Computed values

ZrB12 (space group Fm-3m) | r2SCAN+D3 | bulk modulus: 243 GPa [expt.: bulk modulus = 234 GPa (from elastic constants measured at low temperature)]
EuO (space group Fm-3m) | r2SCANh | spin moment of Eu: 6.73 μB [expt.: ordered moment = 6.9 μB (rock salt, for Eu)]
FeV2O4 (space group Fd-3m) | r2SCAN+D3 (remark: D3 may have made this false; in its own antiferromagnetic order) | net moment: 0.00 μB per atom [expt.: saturation moment per atom = 0.151 μB (spinel)]
ZnTe | PBE0 | volume: 29.0 Å³ per atom [expt.: volume = 28.22 Å³/atom (diffraction)]
CdI2-type MnI2 | vdW-DF3-opt2 | volume: 32.4 Å³ per atom
α-CaB4O7 | RPBE | volume: 10.8 Å³ per atom
ThOTe (space group P4/nmm) | r2SCAN0 (remark: it relaxed far from the starting structure) | calculated band gap: 2.33 eV [expt.: optical gap = 1.45 eV (at an unstated temperature, by optical absorption, on a single crystal)]
B4C (space group Cm) | PBE0 (remark: of the electrons alone, at long wavelengths) | refractive index: 2.53 | birefringence: 0.0315 [expt.: B4C (trigonal, R-3m): refractive index = 3.231 (at 589 nm)]
quartz-type GaAsO4 | HSE06 | calculated band gap: 5.44 eV
beta-CdP2 | RPBE | energy of formation: -0.16 eV per atom
barringerite (Fe2P) | BLYP | volume: 11.7 Å³ per atom [expt.: volume = 11.46 Å³/atom (295 K, diffraction)]
rock salt AgBr | BEEF-vdW | isotropic shear modulus: 8.38 GPa | isotropic Young's modulus: 23.2 GPa | isotropic Poisson's ratio: 0.384 | elastic constant C11: 47.0 GPa | elastic constant C12: 26.4 GPa | elastic constant C13: 26.4 GPa [expt.: shear modulus = 9 GPa (rocksalt), Young's modulus = 24.7 GPa, Poisson's ratio = 0.401 (isotropic-solid value), C11 = 56.3 GPa (rock-salt, single crystal, 300 K), C12 = 32.7 GPa (NaCl type, single crystal, 300 K)]
B35 FeGe | r2SCAN+D4 | spin moment of Fe: 2.30 μB [expt.: ordered moment = 1.67 μB (hexagonal, for Fe, 4.2 K)]
perovskite KZnF3 (space group Pm-3m) | B3LYP | volume: 13.8 Å³ per atom [expt.: volume = 13.29 Å³/atom (diffraction)]
zinc-blende InP (space group F-43m) | rev-vdW-DF2 | energy of formation: -0.20 eV per atom [expt.: formation enthalpy = -88.7 kJ/mol (298 K)]
monoclinic ZrO2 (space group P21/c) | PBE | isotropic shear modulus: 85.5 GPa | isotropic Young's modulus: 223 GPa | isotropic Poisson's ratio: 0.302 | elastic constant C11: 310 GPa | elastic constant C12: 154 GPa | elastic constant C13: 99.1 GPa [expt.: shear modulus = 97 GPa (baddeleyite), Young's modulus = 240 GPa (monoclinic, ceramic), Poisson's ratio = 0.3 (monoclinic, ceramic)]